Computed values

When AlB2-type TiB₂ is calculated with HSEsol, the mean atomic volume is 8 Å³ per atom. In the lab, it shows a volume of 8.55 Å³/atom (diffraction).

When TiNb₂Mo₃ in Cmm2 is calculated with TPSS, the computed electronic band gap is 0.0 eV.

We ran DFT (PBEsol) on ordered Mg₀.₅Cd₀.₅Te in R3m (uniaxial strain ε = -1% along [0001]) and found that its strain energy is 0.495 meV atom⁻¹ and its uniaxial stress σ (positive in tension) is -0.448 GPa.

We ran DFT-LDA on MgBe₂ZnS₄ in P4̄2m (under biaxial strain of +2% in the (001) plane) and found that its mean atomic volume is 17 Å³ per atom.

When AlSb in F4̄3m (P = 2 GPa) is calculated with PET-OMAD-S (machine-learned potential), the lattice thermal conductivity (κ_xx + κ_yy + κ_zz)/3 at 300 K is 43.46 W/(m·K) and the average lattice thermal conductivity of the isotopically pure crystal at 300 K is 44.41 W/(m·K). As measured, AlSb (zincblende, F-43m) at ambient pressure has a thermal conductivity of 0.56 W/(cm K) (300 K).

We ran r2SCAN+D3(BJ) on Hf2TiSe3Te3 in P3m1 and found that its E_form is -1.2 eV/atom.

We ran MS2 on Ga₃Al₂BAs₆ in P3m1 (under biaxial strain of +1.6% in the (0001) plane) and found that its strain energy is 5.735 meV atom⁻¹ and its mean in-plane stress (negative in compression) is 2.658 GPa.

We ran DFT (r2SCAN) on rhombohedral BiFeO3 in R3c (-3% biaxial strain in the (0001) plane, other dimensions held) and found that its computed electronic band gap is 1.9 eV.